{"formula": "F₄MgMn", "sg": "No. 15", "xc": "HSE", "volume [Å³/atom]": 11.6}
{"formula": "Al₂As₅BGa₂", "sg": "No. 160", "xc": "r²SCAN", "volume [Å³/atom]": 21.1}
{"formula": "ordered Ge₀.₃₇₅Sn₀.₃₇₅Si₀.₂₅", "sg": "No. 8", "xc": "r²SCAN", "volume [Å³/atom]": 26.2}
{"formula": "WPt3Ni", "sg": "C2/c", "xc": "EAM (force field)", "remark": "doubtful: it relaxed to a cell whose proportions differ from the given one's by over 8%", "volume [Å³/atom]": 14.6}
{"formula": "calcium chromate", "sg": "No. 74", "xc": "GGA-PBEsol", "volume [Å³/atom]": 13.8, "observed": "CaCrO4 (I41/amd): volume = 13.89 Å³/atom (diffraction)"}
{"formula": "PbVAsO6", "sg": "P312", "xc": "GGA-PBEsol", "volume [Å³/atom]": 12.7}
{"formula": "zirconium digermanide", "sg": "No. 11", "xc": "r2SCAN+SOC", "volume [Å³/atom]": 18.2, "observed": "ZrGe2 (Cmcm): volume = 17.78 Å³/atom (diffraction)"}
{"formula": "Rh₅W", "sg": "No. 38", "xc": "r2SCAN+SOC", "volume [Å³/atom]": 14.0}
{"formula": "LaO₆OsRa₂", "sg": "No. 225", "xc": "r²SCAN", "remark": "not the ground state", "volume [Å³/atom]": 16.3}
{"formula": "SrMgZnGe2", "sg": "F222", "xc": "GGA-PBEsol", "volume [Å³/atom]": 21.3}
{"formula": "In₆S₄SeTe₃", "sg": "No. 1", "xc": "r²SCAN", "volume [Å³/atom]": 26.1}
{"formula": "CrTa₃", "sg": "No. 123", "xc": "GGA-PBEsol", "volume [Å³/atom]": 16.0}
{"formula": "AgPdSr₂", "sg": "No. 123", "xc": "PET-OMAD-S (machine-learned potential)", "volume [Å³/atom]": 26.3}
{"formula": "AgBC4N4", "sg": "P-43m", "xc": "GGA-PBEsol", "volume [Å³/atom]": 18.4}
{"formula": "BeCd₂Hg₂S₅", "sg": "No. 1", "xc": "HSE", "volume [Å³/atom]": 22.9}
{"formula": "Rh₂YZn₂", "sg": "No. 127", "xc": "r2SCAN+D3(BJ)-ATM", "volume [Å³/atom]": 15.8}